DFT results

Calculations on MgGaSn in P-1 with r²SCAN yield an average volume per atom of 23 Å³/atom.
With r2SCAN+rVV10, we obtain for C$_{18}$H$_{28}$Br$_2$ in P$\bar{1}$ an average volume per atom of 9 Å³/atom. Measurements on it find a volume of 9.23 Å³/atom (173 K, diffraction).
With r²SCAN, we obtain for Na$_3$La$_2$YS$_6$ in C2/m an average volume per atom of 25 Å³/atom.
Calculations on Li$_3$FeAl$_2$O$_6$ in C2/m with r2SCAN+U yield an average volume per atom of 8 Å³/atom.
Calculations on MgSc$_5$Se$_8$ in F$\bar{4}$3m with r2SCAN+rVV10 yield an average volume per atom of 25 Å³/atom.
Calculations on YB$_3$O$_6$ in Ibam with r²SCAN yield an average volume per atom of 10 Å³/atom.
With r²SCAN, we obtain for CaZnP$_{14}$ in Pnma an average volume per atom of 20 Å³/atom.
Calculations on TiV$_2$Mo$_3$B$_4$ in Amm2 with r²SCAN yield an average volume per atom of 11 Å³/atom.
Calculations on Y$_7$Fe$_2$Te$_2$ in Imm2 with r²SCAN yield an average volume per atom of 27 Å³/atom.
Calculations on Pu$_2$TeF$_4$ in R$\bar{3}$m with r2SCAN+U yield an average volume per atom of 17 Å³/atom.
With r2SCAN+U+rVV10, we obtain for Cs$_2$NaMoCl$_6$ double perovskite in Fm$\bar{3}$m an average volume per atom of 28 Å³/atom.
With r²SCAN, we obtain for BaNi$_2$Cu in R$\bar{3}$m an average volume per atom of 20 Å³/atom.